| Crystal | Symmetry | Case | Theory | Remark | Result | experiment |
|---|---|---|---|---|---|---|
| tungstenite (WS2) | P6_3/mmc, hexagonal | -1.5% uniaxial deformation along [11-20] | rVV10 | - | calculated band gap 0.95 eV | unstrained WS2 (2H, P63/mmc): band gap 1.35 eV |
| HfSn2Se6 | - | sheet, -0.75% biaxial strain in its plane | DFT-PBEsol | - | mean distance to the nearest neighbour 2.677 Å; height between the outermost atoms 3.218 Å; shortest distance from Hf to its first shell of neighbours 2.663 Å; longest distance from Hf to its first shell of neighbours 2.692 Å | - |
| wurtzite AlN | P63mc | -0.5% biaxial strain in the (0001) plane | DFT (LDA) | without LO-TO splitting | highest zone-center phonon frequency 737 cm⁻¹ | AlN (F-43m): highest zone-centre phonon 646 cm⁻¹ (film, infrared spectroscopic ellipsometry) |
| MoCr3O8 | Pm, monoclinic | - | PET-OMat-S (machine-learned potential) | - | lowest optical phonon at the zone centre (negative if imaginary) -31.35 cm⁻¹ | - |
| Sn2OF2 | C2/m | -1% biaxial strain in the (001) plane | DFT (LDA) | - | energy relative to the unstrained cell 0.539 meV/atom; mean in-plane stress, positive in tension -0.594 GPa | - |
| SnSiC2 | P3m1, trigonal | - | DFT-PBEsol | - | volume 13.9 Å³ per atom | - |
| W6RhPt | P4/mmm, tetragonal | - | MACE-MPA-0 (machine-learned potential) | - | volume 15.6 Å³ per atom | - |
| ScTaPd2Ge2 | R3m, rhombohedral | fixed ScTaPd2Sn2 cell | GW (G₀W₀@PBEsol) | - | calculated band gap 0.70 eV | - |